Computed values

Formula & Symmetry & Case & lab value & Theory & Remark & Result \\
\hline
F$_4$HLi$_5$ & R-3m, No. 166 & biaxial ε$_∥$ = +2%, (0001) plane & - & r2SCAN+rVV10 & - & energy relative to the unstrained cell 3.262 meV/atom; mean in-plane stress, positive in tension 3.187 GPa \\
CCdN$_2$ & R-3m, No. 166 & - & volume = 13.10 Å³/atom (diffraction) & r²SCAN & - & volume 13 Å³/atom \\
Ta$_3$Au intermetallic & Pm-3n, No. 223 & using the Hf$_3$Au cell parameters & - & HSE & without LO-TO splitting & highest zone-center phonon frequency 202 cm-1 \\
ScFeCo2C & P4/mmm & - & - & GGA-PBEsol & - & lattice constant a 3.759 Å; lattice constant c 3.778 Å; density 7.176 g/cm³; mean distance to the nearest neighbour 2.037 Å; mean distance from Fe to its 2 nearest neighbours 1.889 Å \\